First-principles data

According to LDA, InAlO3 (space group R3c, #161) has a density of 6.332 g/cm3, a mean nearest-neighbour (NN) spacing of 1.920 Å, a cell parameter a of 5.110 Å, a unit cell dimension c of 13.21 Å, an average nearest-neighbor distance around In (CN = 6) of 2.178 Å and an average nearest-neighbor distance around Al (CN = 6) of 1.922 Å. According to PBEsol, BaSrLa2Cu2B2O10 (space group P4) has a density of 5.999 g/cm3, a mean nearest-neighbour (NN) spacing of 1.840 Å, a cell parameter a of 5.485 Å, a unit cell dimension c of 7.465 Å, an average nearest-neighbor distance around Ba (CN = 8) of 2.829 Å and an average nearest-neighbor distance around Sr (CN = 8) of 2.745 Å. According to r²SCAN, ZnHg8S3Te6 (space group P31m) has a density of 7.411 g/cm3, a mean nearest-neighbour (NN) spacing of 2.651 Å, a cell parameter a of 7.737 Å, a unit cell dimension c of 10.94 Å, an average nearest-neighbor distance around Hg (CN = 4) of 2.752 Å and an average nearest-neighbor distance around Zn (CN = 4) of 2.642 Å. According to PBE, ScInSiGeO7 (space group P1) has a density of 4.448 g/cm3, a mean nearest-neighbour (NN) spacing of 1.770 Å, a cell parameter a of 4.873 Å, a lattice parameter b of 5.510 Å, a unit cell dimension c of 5.513 Å and an average nearest-neighbor distance around Si (CN = 4) of 1.651 Å. At the PBEsol level, ordered Al0.75In0.25N (space group P-43m, #215) shows a density of 4.496 g/cm3, a mean nearest-neighbour (NN) spacing of 1.942 Å, a cell parameter a of 4.531 Å, an average nearest-neighbor distance around In (CN = 4) of 2.109 Å and an average nearest-neighbor distance around Al (CN = 4) of 1.918 Å. According to PBEsol, Ag4Cs2Cl4IBr (space group Pm, #6) has a density of 4.663 g/cm3, a mean nearest-neighbour (NN) spacing of 2.742 Å, a cell parameter a of 7.739 Å, a lattice parameter b of 5.754 Å, a unit cell dimension c of 8.815 Å and a β (conventional cell) of 108.4 °. According to PBEsol, ordered Al0.5Ga0.5As (space group Cm, #8) has a density of 4.452 g/cm3, a mean nearest-neighbour (NN) spacing of 2.458 Å, a cell parameter a of 6.947 Å, a lattice parameter b of 12.03 Å, a unit cell dimension c of 6.602 Å and a β (conventional cell) of 90.00 °. According to r²SCAN, Y3InP4 (space group Pm-3m) has a density of 4.618 g/cm3, a mean nearest-neighbour (NN) spacing of 2.832 Å, a cell parameter a of 5.664 Å and an average nearest-neighbor distance around P (CN = 6) of 2.832 Å. According to PBEsol, SnCs2GeBr3Cl3 (space group Pmmm, #47) has a density of 4.025 g/cm3, a mean nearest-neighbour (NN) spacing of 2.924 Å, a cell parameter a of 5.481 Å, a lattice parameter b of 5.637 Å, a unit cell dimension c of 10.73 Å and an average nearest-neighbor distance around Br (CN = 2) of 2.792 Å. According to PBEsol, Be2Pb2AsP3 (space group R3m) has a density of 5.849 g/cm3, a mean nearest-neighbour (NN) spacing of 2.329 Å, a cell parameter a of 3.887 Å, a unit cell dimension c of 39.08 Å, a mean nearest-neighbor distance dNN(As) of 2.305 Å and a mean nearest-neighbor distance dNN(P) of 2.238 Å. At the rev-vdW-DF2 level, IClF6 (space group Cm, #8) shows a density of 3.587 g/cm3, a mean nearest-neighbour (NN) spacing of 1.873 Å, an average nearest-neighbor distance around I (CN = 2) of 1.942 Å and an average nearest-neighbor distance around Cl (CN = 2) of 1.681 Å. According to PBE, ordered Na1.75Li0.25O (space group P-43m, #215) has a density of 2.316 g/cm3, a mean nearest-neighbour (NN) spacing of 2.355 Å, a cell parameter a of 5.499 Å, an average nearest-neighbor distance around Li (CN = 4) of 2.302 Å and an average nearest-neighbor distance around Na (CN = 4) of 2.393 Å. At the PBEsol level, AlGaInScN4 (space group P2/m, #10) shows a density of 6.261 g/cm3, a mean nearest-neighbour (NN) spacing of 2.123 Å, a cell parameter a of 5.290 Å, a lattice parameter b of 3.100 Å, a unit cell dimension c of 5.349 Å and a β (conventional cell) of 109.1 °. At the PBEsol level, tetragonal zircon BiVO4 (space group I41/amd) shows a density of 6.290 g/cm3, a mean nearest-neighbour (NN) spacing of 1.828 Å, a cell parameter a of 7.303 Å, a unit cell dimension c of 6.413 Å and an average nearest-neighbor distance around Bi (CN = 8) of 2.439 Å. As measured, it has a density of 6.25 g/cm³ (dreyerite, X-ray) and a = 7.305, c = 6.463 Å (300 K, synchrotron powder XRD). According to PBE, Ba4SrAl9 (space group R3m) has a density of 3.794 g/cm3, a mean nearest-neighbour (NN) spacing of 3.032 Å, a cell parameter a of 6.027 Å, a unit cell dimension c of 36.72 Å, an average nearest-neighbor distance around Sr (CN = 14) of 3.513 Å and an average nearest-neighbor distance around Ba (CN = 14) of 3.677 Å. At the PBEsol level, ordered CuI0.5Cl0.5 (space group P-4m2, #115) shows a density of 5.392 g/cm3, a mean nearest-neighbour (NN) spacing of 2.390 Å, an average nearest-neighbor distance around I (CN = 4) of 2.547 Å and an average nearest-neighbor distance around Cl (CN = 4) of 2.338 Å. At the PBE level, WIn5AlO12 (space group P1, #1) shows a density of 6.933 g/cm3, a mean nearest-neighbour (NN) spacing of 1.992 Å, a cell parameter a of 6.065 Å, a lattice parameter b of 6.360 Å, a unit cell dimension c of 6.370 Å and an average nearest-neighbor distance around In (CN = 6) of 2.225 Å. At the r²SCAN level, TiSn3S4Te3Se (space group Cm) shows a density of 5.074 g/cm3, a mean nearest-neighbour (NN) spacing of 2.623 Å, a cell parameter a of 12.94 Å, a lattice parameter b of 8.305 Å, a unit cell dimension c of 7.322 Å and a β (conventional cell) of 124.2 °. At the r²SCAN+D3(BJ) level, GaAl2Tl3Se5Te (space group Cm, #8) shows a density of 6.068 g/cm3, a mean nearest-neighbour (NN) spacing of 2.503 Å, a cell parameter a of 20.36 Å, a lattice parameter b of 3.956 Å, a unit cell dimension c of 9.597 Å and a β (conventional cell) of 116.9 °. At the PBE level, AgAlCo4Ta2 (space group Cmmm, #65) shows a density of 11.33 g/cm3, a mean nearest-neighbour (NN) spacing of 2.540 Å, an average nearest-neighbor distance around Ag (CN = 12) of 2.724 Å and an average nearest-neighbor distance around Al (CN = 12) of 2.680 Å. According to PBEsol, ZrHf2C2N (space group P2/m, #10) has a density of 11.12 g/cm3, a mean nearest-neighbour (NN) spacing of 2.275 Å, a cell parameter a of 5.620 Å, a lattice parameter b of 3.247 Å, a unit cell dimension c of 7.958 Å and a β (conventional cell) of 90.02 °. According to PBE, FeRuPb2O6 (space group Fm-3m, #225) (remark: not the ground state) has a density of 8.770 g/cm3, a mean nearest-neighbour (NN) spacing of 2.137 Å, a cell parameter a of 7.966 Å and an average nearest-neighbor distance around Pb (CN = 12) of 2.816 Å. According to PBEsol, Pb4Al2TaNbO12 (space group I4/mmm) has a density of 9.223 g/cm3, a mean nearest-neighbour (NN) spacing of 2.082 Å, a cell parameter a of 5.577 Å, a unit cell dimension c of 15.61 Å, an average nearest-neighbor distance around Ta (CN = 6) of 1.976 Å and an average nearest-neighbor distance around Nb (CN = 6) of 1.974 Å. At the r²SCAN level, SnWO5 (space group Pmc21) (remark: doubtful) shows a density of 6.891 g/cm3, a mean nearest-neighbour (NN) spacing of 1.909 Å and an average nearest-neighbor distance around Sn (CN = 4) of 2.022 Å. At the PBEsol level, SnHfCaBaO6 (space group I-4, #82) shows a density of 7.040 g/cm3, a mean nearest-neighbour (NN) spacing of 2.172 Å, a cell parameter a of 5.710 Å, a unit cell dimension c of 8.255 Å, an average nearest-neighbor distance around Hf (CN = 6) of 2.075 Å and an average nearest-neighbor distance around Sn (CN = 6) of 2.065 Å. According to PBE, Hg3Ru9BC2 (space group P-3m1, #164) has a density of 12.23 g/cm3, a mean nearest-neighbour (NN) spacing of 2.220 Å, a cell parameter a of 5.827 Å, a unit cell dimension c of 7.139 Å, an average nearest-neighbor distance around C (CN = 6) of 2.046 Å and an average nearest-neighbor distance around B (CN = 6) of 2.090 Å. According to LDA, Al2Ga3BAsSb5 (space group Cm, #8) has a density of 5.285 g/cm3, a mean nearest-neighbour (NN) spacing of 2.448 Å, a cell parameter a of 21.48 Å, a lattice parameter b of 4.130 Å, a unit cell dimension c of 7.182 Å and a β (conventional cell) of 109.2 °. According to PBEsol, ordered Ga0.5Al0.5P (space group Pmc2_1, #26) has a density of 3.245 g/cm3, a mean nearest-neighbour (NN) spacing of 2.358 Å, a cell parameter a of 3.849 Å, a lattice parameter b of 6.661 Å, a unit cell dimension c of 6.334 Å and an average nearest-neighbor distance around Al (CN = 4) of 2.365 Å. At the r²SCAN level, Ni2CaO4 (space group I4_1/a, #88) shows a density of 4.657 g/cm3, a mean nearest-neighbour (NN) spacing of 1.905 Å, a cell parameter a of 6.017 Å, a unit cell dimension c of 8.723 Å and an average nearest-neighbor distance around Ca (CN = 4) of 2.181 Å. According to rev-vdW-DF2, SnGe3AsS2Cl (space group Pm) has a density of 4.498 g/cm3, a mean nearest-neighbour (NN) spacing of 2.501 Å, a cell parameter a of 4.713 Å, a lattice parameter b of 3.887 Å, a unit cell dimension c of 10.30 Å and a β (conventional cell) of 90.89 °. According to PBE, ordered InSb0.75P0.25 (space group P-43m, #215) has a density of 5.254 g/cm3, a mean nearest-neighbour (NN) spacing of 2.728 Å, a cell parameter a of 6.466 Å, an average nearest-neighbor distance around Sb (CN = 4) of 2.852 Å and an average nearest-neighbor distance around P (CN = 4) of 2.653 Å. According to PBE, Al2SbAs (space group Pmc21) has a density of 3.893 g/cm3, a mean nearest-neighbour (NN) spacing of 2.540 Å, a cell parameter a of 4.219 Å, a lattice parameter b of 7.307 Å, a unit cell dimension c of 6.937 Å and an average nearest-neighbor distance around Sb (CN = 4) of 2.675 Å.